{"formula": "vanadium disulfide", "case": "sheet, +3% uniaxial strain in its plane, at right angles to a shortest lattice vector", "xc": "SevenNet-0 (machine-learned potential)", "remark": "without LO-TO splitting", "top optical phonon [cm-1]": 340}
{"formula": "PbSnSeTe", "sg": "R3m", "xc": "DFT (LDA)", "remark": "without LO-TO splitting", "top optical phonon [cm-1]": 128}
{"formula": "zinc-blende GaSb", "sg": "F-43m", "case": "+1.5% biaxial strain in the (110) plane", "xc": "DFT-PBEsol", "remark": "without LO-TO splitting", "top optical phonon [cm-1]": 221, "experiment": "GaSb (F-43m): highest zone-centre phonon = 226 cm⁻¹ (by Raman scattering, on a bulk sample)"}
{"formula": "GeSi3", "sg": "P-4m2", "case": "on the lattice of SnSi3", "xc": "PET-OMAD-S (machine-learned potential)", "remark": "without LO-TO splitting", "top optical phonon [cm-1]": 421, "experiment": "Si0.75Ge0.25 (diamond-type random alloy, Fd-3m): highest zone-centre phonon = 502 cm⁻¹ (film, 300 K, Raman scattering)"}
{"formula": "InGaO3", "sg": "R3c", "case": "+0.8% uniaxial strain along [11-20]", "xc": "SevenNet-l3i5 (machine-learned potential)", "remark": "without LO-TO splitting", "top optical phonon [cm-1]": 601}
{"formula": "NbWAl", "sg": "P-6m2", "xc": "DFT (r2SCAN)", "remark": "without LO-TO splitting", "top optical phonon [cm-1]": 263}
{"formula": "awaruite (Ni3Fe)", "case": "at 5 GPa", "xc": "MACE-MPA-0 (machine-learned potential)", "remark": "without LO-TO splitting", "top optical phonon [cm-1]": 285}
{"formula": "lead chloride", "case": "sheet", "xc": "WC", "remark": "without LO-TO splitting", "top optical phonon [cm-1]": 186}
{"formula": "Ca3CSe", "sg": "Pm-3m", "case": "on the lattice of Ca3CTe", "xc": "DFT-PBEsol", "remark": "without LO-TO splitting", "top optical phonon [cm-1]": 362}
{"formula": "GaAl5P3As3", "sg": "P3m1", "xc": "GFN1-xTB (tight binding)", "remark": "without LO-TO splitting", "top optical phonon [cm-1]": 430}
{"formula": "ordered Sn0.5Si0.5O2", "sg": "Cmmm", "case": "-0.75% biaxial strain in the (001) plane", "xc": "DFT-PBE", "remark": "without LO-TO splitting", "top optical phonon [cm-1]": 817}
{"formula": "CdBe4S5", "sg": "R3m", "xc": "PET-OMAD-S (machine-learned potential)", "remark": "without LO-TO splitting", "top optical phonon [cm-1]": 640}
{"formula": "barium aluminum tantalate", "sg": "P4/mmm", "xc": "DFT-PBEsol", "remark": "without LO-TO splitting", "top optical phonon [cm-1]": 707}
{"formula": "LaNaOS", "sg": "P4/nmm", "xc": "DFT-PBE", "remark": "without LO-TO splitting", "top optical phonon [cm-1]": 464}
{"formula": "ordered Zn0.25Cd0.75Te", "sg": "P-43m", "case": "-3.6% uniaxial strain along [110]", "xc": "bond-order (force field)", "remark": "without LO-TO splitting", "top optical phonon [cm-1]": 226}
{"formula": "rocksalt scandium arsenide", "sg": "Fm-3m", "case": "+2% biaxial strain in the (001) plane, other dimensions held", "xc": "DFT-PBE", "remark": "without LO-TO splitting", "top optical phonon [cm-1]": 232}
{"formula": "SrGeP2", "sg": "P3m1", "xc": "PET-OMat-S (machine-learned potential)", "remark": "without LO-TO splitting", "top optical phonon [cm-1]": 399}
{"formula": "tungsten triselenide", "sg": "P4/nmm", "xc": "DFT-PBE", "remark": "doubtful: it relaxed to a cell whose proportions differ from the given one's by over 8%; without LO-TO splitting", "top optical phonon [cm-1]": 332}
{"formula": "ordered In0.5Ga0.5Se", "case": "sheet", "xc": "DFT-PBEsol", "remark": "without LO-TO splitting", "top optical phonon [cm-1]": 267}
{"formula": "Rb2PtC2", "sg": "P-3m1", "xc": "DFT-PBE", "remark": "without LO-TO splitting", "top optical phonon [cm-1]": 1777, "experiment": "highest zone-centre phonon = 1833 cm⁻¹ (powder, Raman)"}
{"formula": "ilmenite-type LiNbO3", "sg": "R-3", "xc": "DFT-PBEsol", "remark": "without LO-TO splitting", "top optical phonon [cm-1]": 774, "experiment": "highest zone-centre phonon = 738 cm⁻¹ (powder, Raman scattering)"}
{"formula": "NaAg3Cl4", "sg": "P-43m", "xc": "DFT-PBE", "remark": "without LO-TO splitting", "top optical phonon [cm-1]": 190}
{"formula": "Si2CGe", "sg": "Pmm2", "xc": "DFT (LDA)", "remark": "without LO-TO splitting", "top optical phonon [cm-1]": 628}
{"formula": "Y3GeF5", "sg": "P-62m", "xc": "PET-MAD-S 1.6 (machine-learned potential)", "remark": "without LO-TO splitting", "top optical phonon [cm-1]": 379}